Crystal, Theory, Atomic volume [Å^3/atom], lab value
ε-TiO, mBEEF, 10.3, TiO (Fm-3m): volume = 9.89 Å³/atom (diffraction)